Calculated properties

GeAs in C2/m by HSE06 → theoretical minimum direct band gap 0.73 eV, theoretical E_gap with SO coupling 0.71 eV [observed: band gap = 0.8 eV (monoclinic layered, single crystal, 77 K, scanning tunnelling spectroscopy)]
Cd1 Hg1 Te2 in P-4m2 by HSE06 → theoretical minimum direct band gap 0.72 eV, theoretical E_gap with SO coupling 0.42 eV
wurtzite InP in P6_3mc by HSE06 → theoretical minimum direct band gap 1.42 eV, theoretical E_gap with SO coupling 1.39 eV [observed: InP (P63mc): band gap = 1.42 eV (nanostructure, 300 K, photoluminescence)]
K2 S2 Zn1 in Ibam by HSE06 → theoretical minimum direct band gap 3.81 eV [observed: band gap = 3.9 eV (powder, diffuse reflectance)]
KVO3 in Pbcm by HSE06 → theoretical minimum direct band gap 4.65 eV [observed: band gap = 3.1 eV (powder, 295 K, diffuse reflectance)]
Cu2ZnSiSe4 in I-4 by HSE06+D3 → theoretical minimum direct band gap 2.16 eV, theoretical E_gap with SO coupling 2.09 eV, D_calc 5.42 g/cm3, energy relative to competing phases -18 meV/atom [observed: Cu2ZnSiSe4 (orthorhombic wurtz-stannite, Pmn21): density = 5.22 g/cm³ (observed); Cu2ZnSiSe4 (orthorhombic, wurtzite-derived, Pmn21): band gap = 2.2 eV; Cu2ZnSiSe4 (wurtz-stannite, Pmn21): smallest direct gap = 2.35 eV (300 K)]
Bi2 Mo1 O10 Te2 in C2/c by HSE06 → theoretical minimum direct band gap 3.50 eV
Li2 Nb1 O6 Ta1 in R3 by HSE06 → theoretical minimum direct band gap 5.16 eV, theoretical E_gap with SO coupling 5.05 eV
As1 Cd1 P1 in Pna2_1 by HSEsol → theoretical minimum direct band gap 1.93 eV, D_calc 4.92 g/cm3, energy relative to competing phases 26 meV/atom
Ca2 I6 Pb1 in R-3m by HSE06 → theoretical minimum direct band gap 3.33 eV
Ag1 Cs1 O1 in I4/mmm by HSE06 → theoretical minimum direct band gap 2.72 eV, theoretical E_gap with SO coupling 2.71 eV, D_calc 5.11 g/cm3, energy relative to competing phases -90 meV/atom [observed: Ag1 Cs1 O1 (KAgO type, I-4): density = 5.1 g/cm³ (directly measured density)]
W2O3(PO4)2 in Pnma by HSE06 → theoretical minimum direct band gap 4.10 eV